{"formula": "Zn3Mg3S5Se", "sg": "#156", "case": "neutral selenium antisite on the sulfur site (site 5 of 5), 36 atoms per supercell", "xc": "HSE06@PBE", "calculated widest gap near the Fermi level [eV]": 2.940, "calculated gap between filled and empty levels [eV]": 2.940}
{"formula": "Ca2NI", "sg": "R-3m", "case": "neutral I vacancy, 28-atom cell", "xc": "DFT-PBEsol", "calculated widest gap near the Fermi level [eV]": 1.541, "calculated gap between filled and empty levels [eV]": 0.402}
{"formula": "Ti2SrBaO6", "sg": "#107", "case": "vanadium substitutional on titanium, 1-in-6 replacement", "xc": "DFT-PBEsol", "remark": "doubtful: the moment doesn't fit the electron count, so bands are partly filled on this k-mesh", "calculated widest gap near the Fermi level [eV]": 1.012, "calculated gap between filled and empty levels [eV]": 0.000, "measured": "Ba0.5Sr0.5TiO3 (alloy, Pm-3m): optical gap 3.2 eV (film, spin-coated at 8000 rpm on Si(100), annealed 850 C, reflectance Tauc plot)"}
{"formula": "tetragonal WO3", "sg": "P4/ncc", "case": "neutral H interstitial, 32-atom cell", "xc": "DFT-PBEsol", "calculated widest gap near the Fermi level [eV]": 1.143, "calculated gap between filled and empty levels [eV]": 0.000, "measured": "WO3 (P21/c): band gap 2.8 eV (n-type)"}
{"formula": "As2Se3", "sg": "#12", "case": "sulfur substitutional on selenium (site 1 of 3), 1-in-18 replacement", "xc": "DFT (LDA)", "calculated widest gap near the Fermi level [eV]": 0.583, "calculated gap between filled and empty levels [eV]": 0.583, "measured": "undoped As2Se3 (amorphous): optical gap 1.8 eV (300 K, optical absorption)"}
{"formula": "ordered Sn0.5Ge0.5O2", "sg": "#119", "xc": "PW91", "calculated widest gap near the Fermi level [eV]": 0.982, "calculated gap between filled and empty levels [eV]": 0.982}
{"formula": "Cd5S2SeTe2", "sg": "#8", "case": "neutral sulfur self-interstitial, 30 atoms per supercell", "xc": "DFT-HSE06", "calculated widest gap near the Fermi level [eV]": 1.065, "calculated gap between filled and empty levels [eV]": 1.065}
{"formula": "SrSnS3", "sg": "Pnma", "case": "In substituting for Sn, 12.5% In", "xc": "AM05", "remark": "doubtful", "calculated widest gap near the Fermi level [eV]": 0.515}
{"formula": "AlScYN3", "sg": "#156", "case": "oxygen substitutional on nitrogen (next to 3 Sc and 3 Y), 1-in-12 replacement", "xc": "DFT-PBE", "calculated widest gap near the Fermi level [eV]": 0.418, "calculated gap between filled and empty levels [eV]": 0.000}
{"formula": "ordered GaP0.25As0.75", "sg": "#121", "case": "neutral vacancy on the arsenic sublattice (site 2 of 2), 32 atoms per supercell", "xc": "RPBE", "calculated widest gap near the Fermi level [eV]": 0.612, "calculated gap between filled and empty levels [eV]": 0.000, "measured": "GaP0.25As0.75 (alloy, F-43m): band gap 1.72 eV (film, photoluminescence)"}
{"formula": "Sr3P4", "sg": "#9", "xc": "PBE0", "calculated widest gap near the Fermi level [eV]": 2.271, "calculated gap between filled and empty levels [eV]": 2.271}
{"formula": "LiInSe2", "sg": "Pna21", "xc": "HSEsol", "calculated widest gap near the Fermi level [eV]": 2.499, "calculated gap between filled and empty levels [eV]": 2.499, "measured": "band gap 2.86 eV"}